Computed values

V2N (divanadium nitride) (space group P-31m)
functional: r2SCAN
bulk modulus: 287 GPa

Rh (space group Fm-3m)
functional: r2SCAN
bulk modulus: 280 GPa
lab value: bulk modulus 276 GPa (fcc)

TaB2 (space group P6/mmm)
functional: r2SCAN
bulk modulus: 315 GPa
lab value: bulk modulus 336.3 GPa (AlB2-type hexagonal, powder, equation of state from high-pressure X-ray diffraction)

Hf (hafnium metal) (space group P6_3/mmc)
functional: r2SCAN
bulk modulus: 110 GPa
lab value: Hf (hcp, P63/mmc): bulk modulus 109 GPa

MoSi2 (moly disilicide) (space group I4/mmm)
functional: r2SCAN
bulk modulus: 219 GPa
lab value: bulk modulus 191.8 GPa (tetragonal, sample density 5.991 g/cm3, about 96% dense)

CuAl2 (copper dialuminide) (space group I4/mcm)
functional: r2SCAN
bulk modulus: 114 GPa
lab value: bulk modulus 113.4 GPa (4.2 K, ultrasonic pulse-echo)